Simulation summary

Compound  Symmetry  Case  Method  Remark  Cell volume per atom [Å³ per atom]  observed
BeCdSn2SbAs3  Cm  (001)-plane biaxial strain: -2.4%  r²SCAN  -  25.9  -
Ti4CN2O  P2/m  -  r²SCAN  -  9.7  -
B-type Sc2O3  C2/m  +0.75% [001] uniaxial strain  r2SCAN+rVV10  -  11.0  unstrained Sc2O3 (Ia-3): volume = 11.92 Å³/atom (diffraction)
SrTiO3  R-3  -  GGA-PBEsol  -  13.0  SrTiO3 (Pm-3m): volume = 11.85 Å³/atom (diffraction)
AlBAs2  R3m  at 5 GPa  r2SCAN+D3(BJ)  -  17.1  -
Rb2AuCl  Cmcm  -2.4% [010] uniaxial strain  GGA-PBEsol  -  35.0  -
YCuIn  P-62m  -  GGA-PBEsol  -  20.3  -
Cu3Ge  I4/mmm  -  SCAN+rVV10  -  12.0  -
AgInTe2O8  C2/m  -  PET-MAD-S 1.6 (machine-learned potential)  doubtful: it relaxed to a cell whose proportions differ from the given one's by over 8%  16.0  -
BaZnS2O8  R-3  -  SCAN+rVV10  -  12.3  -
BaPb2N2  P-3m1  -  SCAN  -  22.1  -
PdSn2  Fm-3m  -  r²SCAN  -  22.7  PdSn2 (I41/acd): volume = 21.37 Å³/atom (diffraction)
AlN  P42/mnm  -  GGA-PBEsol  -  10.9  AlN (P63mc): volume = 10.43 Å³/atom (diffraction)
KSrBiBr6  P312  -  r²SCAN  -  39.5  -
Ta4W  R-3m  -  r²SCAN  -  17.5  -
Pt3PdSi2  C222  -  HSE12s  -  15.2  -
HfPd  P21/m  -  vdW-DF2  -  20.0  -
Zr3TaC  Pm-3m  -  OFR2  -  18.6  -
ordered Hg0.75Zn0.25Te  Amm2  -  GGA-PBEsol  -  32.8  -
Rh2NiAl3  P4/mmm  -  GGA-PBEsol  -  12.7  -
WAl  Cmcm  -  r²SCAN  -  15.1  -
Ca5Mg  P-62m  -  MACE-MPA-0 (machine-learned potential)  -  38.4  -
Mg2ZnN2  I4/mmm  -  r2SCAN-L  -  11.8  -
CdZn3TeSe3  Pm  -  HSE  -  25.9  -
ordered Ga0.75Al0.25P0.75Sb0.25  Cm  -  HSE  -  22.3  -
Mg2Pb3S5  R-3m  +2% uniaxial strain along [1-100]  GGA-PBEsol  -  22.5  -
RuNiCuAl3  P4mm  -  r²SCAN  -  12.7  -
ordered Ta0.5Nb0.5Pt  C2/m  -  r2SCAN+SOC  -  16.2  -
ordered Sn0.25Si0.375Ge0.375  Cm  -  GGA-PBEsol  -  24.2  -
SnHfNb2S8  P2/m  -  vdW-DF-C09  -  20.3  -
ordered CdS0.2Se0.6Te0.2  R3m  -  r²SCAN  -  29.3  -
cubic TiAl3  -  -  optB86b-vdW  -  15.6  -